Computed values

W | DFT-PBEsol | mean atomic volume 15.7 Å³/atom [expt.: volume 15.85 Å³/atom (diffraction)]
Ba1 Hf2 O6 Sr1 [P4/mmm] | DFT-PBEsol | VRH shear modulus G 106.1 GPa | Young's modulus E in the Hill approximation 264.7 GPa | Poisson's ratio (Voigt–Reuss–Hill average) 0.247 | v<sub>L</sub> (polycrystal) 6.275 km s⁻¹ | transverse sound velocity v<sub>t</sub> of the polycrystalline aggregate 3.638 km s⁻¹